CdSb2 (P-3m1) by HSE06 hybrid DFT (remark: doubtful) => mean Fermi velocity 9.342 10⁵ m/s
Nb3Au2 (I4/mmm, no. 139), antimony on the gold site (Sb(Au)), 1 out of 10 by r2SCAN+SOC => substitution energy 0.6 eV
YMoO3 (Pnma, no. 62) by HSE12s (remark: not the ground state) => magnetic moment 0.6 μB per atom
Y2HfGa2 (P4/mbm, no. 127), (1 0 0) slab, 18.2 Å thin film by HSE12s => calculated band gap 0.0 eV
pyrite-type lead dioxide, chromium on the lead site (Cr(Pb)), 1 out of 8 by r2SCAN meta-GGA (remark: doubtful: the run may have ended in a false, metastable or unconverged electronic or spin state) => lattice constant a 5.288 Å, mean distance from the doped site to its 6 nearest neighbours 1.966 Å, change in volume per atom -4.335 %
Au2Cu2Sn (P4/mbm, no. 127), (1 0 0) slab, 6.9 Å thin film by DFT (PBEsol) => surface energy 1.0 J/m²
manganese mononitride (MnN) (I4/mmm, no. 139) by DFT (PBEsol) => lattice constant a 2.902 Å, lattice constant c 4.039 Å; vs experiment: a = 2.994, c = 4.175 Å (synchrotron powder X-ray diffraction)
Ta3W2Mo2 (P-1, no. 2), (0 1 0) slab, 6.0 Å thin film by HSE06 hybrid DFT => calculated band gap 0.0 eV